- B1 MgS: HSE06@PBE calculated electronic band gap 3.8 eV
- Be2ClN2Y (space group No. 187), -0.8% (0001) biaxial strain: GGA-PBE (remark: doubtful) me* 1.06 m_e
- Co4F13K (space group No. 82): PBE+U a 9.406 angstrom, c 5.004 angstrom
- RhCo2Ni (space group P3m1): MACE-MPA-0 (machine-learned potential) shear modulus (VRH average) 97.84 GPa, modulus of elasticity (Hill average) 254.5 GPa, C11 369.8 GPa, C12 161.3 GPa, C13 117.8 GPa, C33 381.4 GPa
- H2KLiS2 (space group No. 115), at a pressure of 8 GPa: PBE0 calculated electronic band gap 4.3 eV
- GeO7Sc2Si (space group No. 8), shear strain of +3% between the [010] and [001] directions: GGA-PBE strain energy per atom 2.606 meV atom⁻¹, τ_shear 2.228 GPa
- T2-Al2C2Mg, +1.2% (0001) biaxial strain: HSE06@PBE calculated direct gap Eg,dir 3.777 eV
- CoCsF5Pd (space group No. 74): PBE+U ΔEf -2.3 eV atom⁻¹
- fluorite-type Al2Cu (space group Fm-3m), at 20 GPa: PET-OMat-S (machine-learned potential) lowest q = 0 optical phonon frequency ν_opt (minus sign if imaginary) 327.4 cm⁻¹
- Cd2MgSSe2 (space group No. 164), using the MgPb2SSe2 cell parameters: r2SCANh calculated electronic band gap 1.2 eV
- Au3RbSe2 (space group No. 164), uniaxially strained by -0.75% along [0001]: GGA-PBE strain energy per atom 0.044 meV atom⁻¹, uniaxial stress σ (positive in tension) -0.043 GPa
- MoO9W2 (space group No. 164), uniaxially strained by +3% along [0001], zero transverse strain: r²SCAN (remark: doubtful) strain energy per atom 12.25 meV atom⁻¹
- β-NaS, -1.5% (11-20) biaxial strain: GGA-PBEsol harmonic mean of the directional hole effective masses 0.871 m_e, strain energy per atom 2.072 meV atom⁻¹, mean in-plane stress (negative in compression) -0.783 GPa
- MnFe2Ni3 (space group P4/mmm), +1% biaxial strain in the (001) plane: GGA-PBEsol relative change in the (001) interplanar spacing -0.857 %
- MgNiZn (space group Imma), at 3 GPa: GGA-PBEsol electronic density of states near the Fermi level (within about 0.2 eV) 0.427 states/eV per atom
- Nb5Si3 (space group No. 140): GGA-PBE calculated electronic band gap 0.0 eV; vs measured: band gap 0 eV (metallic, no gap)
- Ge5Si3Sn2 (space group No. 119), -2.4% (001) biaxial strain: MACE-MPA-0 (machine-learned potential) strain energy per atom 7.115 meV atom⁻¹, mean in-plane stress (negative in compression) -1.967 GPa
- AgAu (space group No. 74): PET-OMat-S (machine-learned potential) ΔEf -0.1 eV atom⁻¹; vs measured: Ag0.5Au0.5 (alloy, Fm-3m): formation enthalpy -0.95 kcal/mol, or -0.0412 eV/atom (solid solution)
- GeN2OSi (space group No. 8), -2.25% (100) biaxial strain: GGA-PBEsol me* 0.42 m_e
- BaO2SV (space group No. 25), ↑↓↑↓ spin stacking of (010) planes: GGA-PBEsol crystallographic density Dx 5.044 g/cm^3, average nearest-neighbor distance 2.135 angstrom
- C5Nb3Ta2 (space group No. 187): PET-MAD-S 1.6 (machine-learned potential) shear modulus (VRH average) 79.45 GPa, modulus of elasticity (Hill average) 213.5 GPa, C11 405.5 GPa, C12 123.1 GPa, C13 102.5 GPa, C33 601.8 GPa
- GeO4Sn (space group No. 113): GGA-PBEsol ΔEf -1.7 eV atom⁻¹
- Al3CuIn2O8 (space group No. 8): GGA-PBE ΔEf -2.1 eV atom⁻¹
- CrTe2Zn (space group No. 47): GGA-PBEsol (remark: not the ground state) average volume per atom 22 Å³/atom
- wurtzite HgTe, +2.4% (11-20) biaxial strain: BLYP average volume per atom 41 Å³/atom; vs measured: unstrained HgTe (F-43m): volume 33.85 Å³/atom (diffraction)
- calcite-type AlBO3 (space group R-3c): HSE06@PBE calculated direct gap Eg,dir 8.113 eV
- Cu2Sb2Se5, sheet, -1% biaxial strain in its plane: vdW-DF-cx WF 5.0 eV
- Pb4SnSe5 (space group I4/mmm), +1.5% biaxial strain in the (001) plane: GFN1-xTB (tight binding) average volume per atom 26 Å³/atom
- γ-N4Si3: GGA-PBE average volume per atom 9 Å³/atom; vs measured: N4Si3 (P63/m): volume 10.42 Å³/atom (diffraction)
- Sb7V3 (space group No. 229): DFT-LDA electronic density of states near the Fermi level (within about 0.4 eV) 0.912 states/eV per atom
- S3SeZn4 (space group No. 156): WC average volume per atom 20 Å³/atom
- Pb2InPO6 (space group P4/mmm): MACE-MPA-0 (machine-learned potential) lowest q = 0 optical phonon frequency ν_opt (minus sign if imaginary) -576.0 cm⁻¹